Calculated properties

With r2SCAN+rVV10, we obtain for the (101) surface of Th2ZnGa3 [Fmmm] an E_vac − E_F of 3.54 eV.
Calculations on Y₂Co₂Al [#71] with r2SCAN+rVV10 yield a volume per atom of 18.7 Å^3/atom.
With DFT-r2SCAN, we obtain for Hf₃₆F [#156] (treated as non-magnetic) a density of 13.13 g/cm3, a cohesive energy per atom of 6.30 eV/atom and a density of states at the Fermi level of 0.638 per eV per atom.
Calculations on HgAl2Se2 [R-3m] with vdW-DF3-opt2 yield a net magnetization of 0.00 Bohr magnetons per atom.
With the study of a defect (r2SCAN, against HSE06's band edges, with one trapped carrier's self-interaction removed), we obtain for silver at the zinc position in ZnBe₃Se₄ [#215] an E_form (mid-gap Fermi level, growth conditions favoring the defect) of 0.30 eV.
Calculations on Hg₇Cd₈WSe₈S₈ [#1] with r2SCAN+rVV10 yield a site magnetic moment (max.) of 1.35 μ_B, a J_s of 0.00 T, an absolute DOS spin polarization at E_F of 0.00 % and an energy of the lowest non-ferromagnetic order relative to the ferromagnetic state of -15 meV per magnetic atom.
Calculations on a neutral S vacancy in Cu2ZnSnS4 [I-4] with DFT-r2SCAN yield a net moment change per monovacancy (ΔM_vac) of 0.00 μ_B.
With r2SCAN+rVV10, we obtain for Hg₂TeS [#122] a shear modulus of elasticity of 13 GPa and a Young's modulus E of 36 GPa.
With r2SCAN+rVV10, we obtain for the (100) surface plane of orthorhombic ZnSnN₂ [#33] a specific surface energy of 1.86 J/m2.
Calculations on BaCu₃O₄ [#65] with DFT-r2SCAN yield a volume per atom of 14.9 Å^3/atom. When BaCu3O4 (Cmmm) is measured, the volume is 14.97 Å³/atom (diffraction).
With r2SCAN+rVV10, we obtain for MoTe [#176] a density of 6.83 g/cm3, an energy above the convex hull of competing phases of 14 meV atom⁻¹, a cohesive energy per atom of 4.49 eV/atom and a density of states at the Fermi level of 0.43 per eV per atom.
With DFT-r2SCAN, we obtain for Ba₈CdSn₇O₁₆ [#8] an electronic dielectric permittivity ε_el (r2SCAN meta-GGA) of 5.35.
With DFT-HSE06, we obtain for LiGeTaO₅ [#15] a calculated smallest direct gap of 5.50 eV and a calculated band gap including spin-orbit coupling of 5.45 eV.
Calculations on the (103) surface of CeZnGeO [P4/nmm] with DFT-r2SCAN yield a specific surface energy of 0.94 J/m2.
Calculations on the (110) surface of ZnSn2O5 [Cmcm] with DFT-r2SCAN yield a specific surface energy of 0.90 J/m2.
With DFT-r2SCAN, we obtain for the boron interstitial in Ca₂PdIn₈ [#123] a B–host binding energy for a single guest atom of -1.97 eV, a partial atomic volume of a single added B atom of 11.7 Å^3 and a difference in total cell magnetic moment (with minus without one interstitial B atom) of 0.00 μ_B.
With r2SCAN+rVV10, we obtain for In₂(CN₂)₃ [#167] a density of 3.80 g/cm3, an energy above the convex hull of competing phases of 1 meV atom⁻¹ and a cohesive energy per atom of 5.27 eV/atom.
With DFT-r2SCAN, we obtain for the (100) surface plane of Mg₂₆HgSe₂₇ [#225] a specific surface energy of 0.39 J/m2.
With DFT-r2SCAN, we obtain for Li₅RhZn₂ [#55] an incompressibility of 40 GPa.
With DFT-r2SCAN, we obtain for SrNi₃Ge₂ [#194] an incompressibility of 101 GPa.
Calculations on the (11-20) surface plane of YAgS₂ [#160] with DFT-r2SCAN yield a specific surface energy of 0.59 J/m2.
Calculations on the (110) surface plane of In₂Ir₂O₇ [#227] (slab: large) with DFT-r2SCAN yield a r2SCAN-calculated hydrogen adsorption energy ΔE_H of -1.78 eV, a CH₃ adsorption energy (r2SCAN) of -0.35 eV and an atomic hydrogen adsorption energy minus CH₃ adsorption energy from the r²SCAN meta-GGA of -1.43 eV.
With r2SCAN+rVV10, we obtain for Sc₄In₂O [#139] a density of 4.99 g/cm3, an energy above the convex hull of competing phases of 63 meV atom⁻¹, a cohesive energy per atom of 4.85 eV/atom and a density of states at the Fermi level of 0.19 per eV per atom.
With DFT-HSE06, we obtain for cubic BAs a calculated smallest direct gap of 4.12 eV, a calculated band gap including spin-orbit coupling of 1.75 eV, a density of 5.24 g/cm3 and an energy above the convex hull of competing phases of 14 meV atom⁻¹. In experiments on it, the smallest direct gap is 4.12 eV (zinc blende, 300 K, spectroscopic ellipsometry), the band gap is 1.82 eV (cubic (zinc blende), single crystal, 300 K, UV-visible absorption) and the density is 5.22 g/cm³.